Computed values

compound, symmetry, case, experimental value, theory, volume [Å³/atom]
tetragonal Mo2B, I4/mcm, +2% biaxial strain in the (001) plane, unstrained Mo2B (I4/mcm): volume = 12.15 Å³/atom (diffraction), DFT (PBEsol), 12.2